crystal, symmetry, theory, mean atomic volume [Å3/atom], measured
Cu4Hf3S8, P4332, r²SCAN+rVV10, 19.3, -
BaSrTa2O7, Immm, r²SCAN, 14.4, volume = 14.35 Å³/atom (diffraction)
Ba24N7HF24, Cm, r²SCANh, 22.9, -
Mn2Fe3Co4Pd9, P4/mmm, r²SCAN, 13.5, -
MgScGaTiO6, P2/m, r²SCAN, 11.5, -
CsNa4LiLu10O18, C2/m, r²SCAN, 15.2, -
SrZrSb, I4/mmm, r²SCAN+rVV10, 29.2, -
Hf4Ta5Si6N18, C2/m, r²SCAN, 10.9, -
AgIn17Sb6S36, Pm, HSEsol, 22.9, -
Ca7ZnO8, P4/mmm, HSEsol, 12.9, -
thiospinel NiRh2S4, -, r²SCAN, 16.2, -
La2WN3, Immm, r²SCAN, 16.0, -
Ta7Nb2Te, P21/c, r²SCAN, 20.4, -
MgReN2, P63/mmc, r²SCAN, 9.7, -
Ta2Nb3Ni17TlSb2, P4/mmm, r²SCAN, 14.1, -
HfZr4N5, I4/m, r²SCAN, 12.0, -